Calculated properties

| formula | space group | system | method | volume [Å³/atom] | lab value |
|---|---|---|---|---|---|
| body-centered cubic V | - | uniaxial [001] strain of +1% | PET-OMat-S (machine-learned potential) | 13.5 | unstrained V (Im-3m): volume = 13.82 Å³/atom (diffraction) |
| rock salt LiBr | - | - | PBEsol | 19.8 | volume = 20.81 Å³/atom (diffraction) |
| wurtzite GaN | P63mc | +1.6% biaxial strain in the (11-20) plane | PBEsol | 11.6 | unstrained GaN (P63mc): volume = 11.52 Å³/atom (diffraction) |
| InAlP$_2$ | P3m1, no. 156 | - | PET-OMAD-S (machine-learned potential) | 22.8 | - |